- tetragonal GeS2 in I-42d: DFT-HSE06 computed band gap 3.62 eV; vs observed: GeS2 (amorphous, glass): optical gap = 3.2 eV (approximate)
- PbS$_2$Sn in #26: r2SCAN+rVV10 hole mass in the heaviest direction 1.29 mₑ, holes' distance to the next band at their edge 0.52 eV, electrons' least distance to the next band, among the states near their edge 0.69 eV, holes' least distance to the next band, among the states near their edge 0.19 eV, mean hole mass within the layers 0.42 mₑ
- AgCd$_3$Pd$_2$Ra$_3$ in #189: DFT-r2SCAN magnetic moment 0.00 μB per atom
- Br$_6$MgMn in #148: DFT-HSE06 computed band gap 0.65 eV
- CsF in #194: DFT-r2SCAN magnetic moment 0.00 μB per atom
- Ba$_8$BiRh in #148: DFT-r2SCAN density 4.21 g/cm³, energy above competing phases 97 meV/atom, cohesive energy 2.72 eV/atom, states at Fermi level 0.64 per eV per atom
- Cl$_4$Zr in #13: DFT-r2SCAN electronic permittivity 3.15
- BBaO$_5$P in #152: DFT-r2SCAN volume 12.9 Å³ per atom; vs observed: volume = 12.92 Å³/atom (diffraction)
- BaCdLi$_4$ in #164: r2SCAN+rVV10 computed band gap 0.00 eV
- LiNaO$_2$Zn in #156: DD-r2SCANH with spin-orbit coupling computed band gap 4.99 eV
- Ca3Ga3TaSi2O14 in P321: r2SCAN, for one domain at 0 K size of the longitudinal piezoelectric coefficient d along c 0.0 pC/N
- Tl2CdSnTe4 in I-42m, temperature: 300: PET-OMAD, anharmonic (SCPH) (on a structure that the potential relaxed and DFT didn't) lowest static frequency in the superlattice at 300 K by SCPH in a learned potential 18 cm⁻¹, static frequency of the softest mode that doubles the cell at 300 K by SCPH in a learned potential 19 cm⁻¹, static frequency of the lowest optical mode at Γ, if it's polar, at 300 K by SCPH in a learned potential 26 cm⁻¹, anharmonicity σ at 300 K by SCPH in a learned potential 0.30, vibrational free energy at 300 K by SCPH in a learned potential -89.5 meV per atom, temperature from which it is stable by SCPH in a learned potential 0.0 K